DFT results

crystal & space group & case & theory & volume [Å³/atom] & lab value \\
\hline
NaLi3Cr3F12 & Pnnn & - & r2SCAN+U & 11.0 & - \\
V2WRuP4 & P21 & - & DFT (r2SCAN) & 13.7 & - \\
Mn3Co4AlC & Pmmm & - & DFT (r2SCAN) & 11.2 & - \\
TlSrBr3 & Pnma & - & DFT (r2SCAN) & 36.8 & - \\
Bi3SbO7 & P-1 & - & DFT (r2SCAN) & 15.0 & volume 14.88 Å³/atom (diffraction) \\
rhombohedral In2O3 & - & spin-paired calculation & DFT (r2SCAN) & 12.8 & In2O3 (R-3c): volume 12.61 Å³/atom (diffraction) \\
Cd2AuGaO4 & P-3m1 & - & DFT (r2SCAN) & 13.3 & - \\
SrCo3O6 & C2/m & - & r2SCAN+U & 11.9 & - \\
CoRu2O6 & P-31m & - & r2SCAN+U+rVV10 & 10.5 & - \\
EuAlSi & P63/mmc & - & DFT (r2SCAN) & 22.8 & - \\
Ag5VS4Br2 & Amm2 & - & DFT (r2SCAN) & 22.6 & - \\
CsAgAs2O6 & P1 & - & DFT (r2SCAN) & 17.9 & - \\